Formula & Symmetry & System & Method & Remark & Result & experiment \\
\hline
Mo2AsN & P-6m2 & - & r²SCAN & without LO-TO splitting & ω$_{max}$(Γ) 446 cm⁻¹ & - \\
bcc Nb & - & P = 3 GPa & PBE & - & bulk modulus K 179 GPa & Nb (bcc, Im-3m) at ambient pressure: bulk modulus 170.2 GPa \\
ordered CdS$_{0.5}$Se$_{0.5}$ & P$\bar{4}$m2 & - & rev-vdW-DF2 & - & electron effective mass 0.07 mₑ & - \\
NbZr3N4 & P4/mmm & - & PBEsol & - & ΔH$_{f}$ -1.74 eV atom⁻¹ & - \\
ZrTi$_{2}$NbN$_{4}$ & P4mm & - & MACE-MPA-0 (machine-learned potential) & - & ΔH$_{f}$ -1.54 eV atom⁻¹ & - \\
HfTiC & R3m & - & r2SCAN+D3(BJ) & - & near-Fermi-level density of states (DOS, window half-width ≈ 0.2 eV) 0.595 states/eV per atom; average Fermi velocity 3.311 10⁵ m/s & - \\
CsCl-type TiOs & - & - & PBE & - & ΔH$_{f}$ -0.72 eV atom⁻¹ & - \\
NbMo & Pm$\bar{3}$m & - & PBEsol+SOC & - & near-Fermi-level density of states (DOS, window half-width ≈ 0.2 eV) 0.567 states/eV per atom & - \\
AlB2-type HfB$_{2}$ & - & P = 10 GPa & PET-OMAD-S (machine-learned potential) & - & bulk modulus K 263 GPa & HfB2 (P6/mmm) at ambient pressure: bulk modulus 222 GPa \\
HfMoN2 & P-6m2 & - & PET-OMAD-S (machine-learned potential) & - & average volume per atom 10.5 Å^3/atom & - \\
B$_{2}$NAs & P$\bar{4}$m2 & biaxial ε$_{∥}$ = -1%, (001) plane & PBEsol & - & Hill-averaged shear modulus G$_{H}$ 178.8 GPa; E$_{VRH}$ 421.5 GPa; c$_{11}$ 463.9 GPa; c$_{12}$ 63.62 GPa; c$_{13}$ 112.1 GPa; c$_{33}$ 468.1 GPa & - \\
Li$_{2}$AuIn & F$\bar{4}$3m & - & PBEsol & - & c$_{44}$ 44.44 GPa; Poisson's ratio from the Hill-averaged bulk and shear moduli 0.341 & - \\
Au$_{2}$InSn & P$\bar{6}$m2 & - & MACE-MPA-0 (machine-learned potential) & - & Hill-averaged shear modulus G$_{H}$ 13.36 GPa; E$_{VRH}$ 37.61 GPa; c$_{11}$ 79.06 GPa; c$_{12}$ 65.55 GPa; c$_{13}$ 51.92 GPa; c$_{33}$ 114.6 GPa & - \\
fcc Ag & - & - & PBEsol+SOC & doubtful & near-Fermi-level density of states (DOS, window half-width ≈ 0.2 eV) 0.270 states/eV per atom & - \\
ilmenite-type KSbO$_{3}$ & - & - & PET-OMAD-S (machine-learned potential) & - & Hill-averaged shear modulus G$_{H}$ 32.33 GPa; E$_{VRH}$ 83.70 GPa; c$_{11}$ 162.3 GPa; c$_{12}$ 75.91 GPa; c$_{13}$ 26.39 GPa; c$_{33}$ 83.84 GPa & - \\
NaGe$_{2}$ & P$\bar{3}$m1 & - & LDA & - & elastic Debye temperature θ$_{D}$ 245.7 K & - \\
cubic CdF$_{2}$ & - & biaxial ε$_{∥}$ = +1.6%, (001) plane & r²SCAN & - & electron effective mass 0.40 mₑ & unstrained CdF2 (Fm-3m): electron mass 0.4 m_e \\
CaCN$_{2}$ & R$\bar{3}$m & biaxial ε$_{∥}$ = -0.75%, (0001) plane & PET-MAD-S 1.6 (machine-learned potential) & - & strain energy 0.493 meV per atom; mean in-plane stress σ$_{∥}$ (positive = tensile) -0.739 GPa & - \\
TlSe-type TlInTe$_{2}$ & - & - & r2SCAN+rVV10 & - & m$_{h}$* (harmonic average over directions) 0.321 mₑ & - \\
zinc-blende ZnTe & - & biaxial ε$_{∥}$ = -1%, (110) plane & MACE-MPA-0 (machine-learned potential) & - & average volume per atom 29.5 Å^3/atom & unstrained ZnTe (F-43m): volume 28.22 Å³/atom (diffraction) \\
ordered Sc$_{0.5}$In$_{0.5}$N & P3m1 & - & PBEsol & - & Hill-averaged shear modulus G$_{H}$ 47.17 GPa; E$_{VRH}$ 127.2 GPa; c$_{11}$ 225.0 GPa; c$_{12}$ 124.4 GPa; c$_{13}$ 106.5 GPa & - \\
YPS$_{4}$ & I$\bar{4}$ & - & PBEsol & - & bulk modulus K 30 GPa & - \\
NiAg$_{2}$Al & F$\bar{4}$3m & constrained to the NiCu$_{2}$Al lattice & PBEsol & - & near-Fermi-level density of states (DOS, window half-width ≈ 0.2 eV) 0.326 states/eV per atom; average Fermi velocity 10.06 10⁵ m/s; c$_{11}$ 380.8 GPa; c$_{12}$ 385.1 GPa; c$_{44}$ 137.0 GPa; maximum spin magnetic moment on a single atom 0.000 μ_B & - \\
hcp Ru & P6$_{3}$/mmc & P = 6 GPa & GFN1-xTB (tight binding) & without LO-TO splitting & ω$_{max}$(Γ) 222 cm⁻¹ & - \\
Hf$_{2}$Ge & I4/mcm & biaxial ε$_{∥}$ = -2.4%, (001) plane & r²SCAN & - & average volume per atom 18.5 Å^3/atom & - \\
ordered Mo$_{0.5}$W$_{0.5}$N & P$\bar{6}$m2 & - & PET-OMat-S (machine-learned potential) & - & lowest zone-center optical phonon frequency (negative if imaginary) 88.70 cm⁻¹ & - \\
tetragonal TiH$_{2}$ & - & P = 7.5 GPa & r²SCAN & - & in-plane ρ$_{0}$ × λ (⊥ c) 16.45 10⁻¹⁶ Ω m²; (ρλ)_c 14.66 10⁻¹⁶ Ω m² & - \\
hexagonal ZnSe & - & - & PBEsol & - & bulk modulus K 65 GPa & ZnSe (F-43m): bulk modulus 62.5 GPa \\
zinc-blende GaP & - & - & PBEsol & - & lattice thermal conductivity (κ$_{xx}$ + κ$_{yy}$ + κ$_{zz}$)/3 at 300 K 100.9 W m-1 K-1; lattice thermal conductivity (κ$_{xx}$ + κ$_{yy}$ + κ$_{zz}$)/3 at 300 K with one isotope per element 112.9 W m-1 K-1 & thermal conductivity 0.77 W/(cm K), or 77 W/(m K) (cubic, 300 K) \\
AlBNP & P3m1 & +0.5% [11$\bar{2}$0] uniaxial strain & PBEsol & - & Poisson's ratio from the Hill-averaged bulk and shear moduli 0.223; longitudinal acoustic velocity (polycrystalline average) 10.36 km s⁻¹; speed of sound (shear waves, polycrystal) 6.187 km s⁻¹; elastic Debye temperature θ$_{D}$ 904.2 K & - \\
Zr$_{3}$NbC$_{4}$ & Pm$\bar{3}$m & - & PBE & doubtful & near-Fermi-level density of states (DOS, window half-width ≈ 0.4 eV) 0.238 states/eV per atom & - \\
SrCaW$_{2}$O$_{8}$ & I$\bar{4}$ & - & PBEsol & - & ΔH$_{f}$ -2.70 eV atom⁻¹ & - \\